| formula | space group | system | theory | remark | result | measured |
|---|---|---|---|---|---|---|
| Hf4S5Te3 | Pm | +3% uniaxial strain along [010], other dimensions held | PBE+D3(BJ) | - | nearest-neighbor distance averaged over all atoms 2.615 Å; smallest first-neighbour distance of hafnium 2.516 Å; longest Hf bond length in the first coordination shell 2.880 Å | - |
| Ru₃W | Pm3̄m | lattice fixed to that of NbRu₃ | PBE | - | C44 208.3 GPa; Poisson's ratio (Voigt–Reuss–Hill average) 0.266; vL (polycrystal) 5.985 km s⁻¹; polycrystalline transverse sound velocity 3.379 km s⁻¹; Debye characteristic temperature from elastic data 455.6 K | - |
| GaBP2 | P3m1 | -1% uniaxial strain along [0001] | WC | - | theoretical energy band gap 0.34 eV | - |
| Pb2SnTiO6 | P4mm | at 6 GPa | LDA | - | volume 12.3 Å^3/atom | - |
| GeN₄Si₂ | P2₁/m | (001) in-plane biaxial strain of -2.4% | PBEsol | - | longest Si bond length in the first coordination shell 1.738 Å; ε⊥ (normal to the (001) plane) 1.857 % | - |
| orthorhombic ZnSiN2 | Pna21 | -3% uniaxial strain along [001], other dimensions held | PBE+D3 | - | CBM effective mass 0.36 m_0 | - |
| AsPRb₂V | Immm | at p = 4.5 GPa | PBEsol | - | DOS at EF 0.381 states/eV per atom; DOS spin polarization near EF 34.26 %; maximum spin magnetic moment on a single atom 1.712 μ_B | - |
| AlGa₂N₃ | P3̄m1 | at p = 8 GPa | GLLB-SC | doubtful | harmonic average of the effective mass of holes over crystal directions 0.767 m_0 | - |
| Al₃NiPt | P3m1 | (0001) plane strained biaxially by +3%, remaining dimensions unchanged | MACE-MPA-0 (machine-learned potential) | - | strain energy per atom 24.79 meV atom⁻¹; half-trace of the in-plane stress tensor (compression negative) 8.109 GPa | - |
| ZrGeO4 | P21/c | - | MACE-MPA-0+D3(BJ) (machine-learned potential) | - | heat of formation -2.64 eV per atom | - |
| TaTe₈W | P422 | - | PBE | - | volume 30.1 Å^3/atom | - |
| Mo₃S₈V | P6̄m2 | lattice fixed to that of TaMo₃S₈ | rev-vdW-DF2 | - | net magnetic moment μ 0.06 μB per atom | - |
| Mo | Im3̄m | - | SevenNet-0 (machine-learned potential) | - | volume 15.9 Å^3/atom | volume = 15.57 Å³/atom (diffraction) |
| Ba₂CaCl₆ | I4/mmm | - | PBE | - | volume 30.8 Å^3/atom | - |
| Ca₂O₃Zn | Immm | (001) plane strained biaxially by +3.6%, remaining dimensions unchanged | PBE | doubtful | strain energy per atom 25.91 meV atom⁻¹ | - |
| F₆MnO₄Ti₃ | Fm3̄m | - | PBE+U | - | volume 9.8 Å^3/atom | - |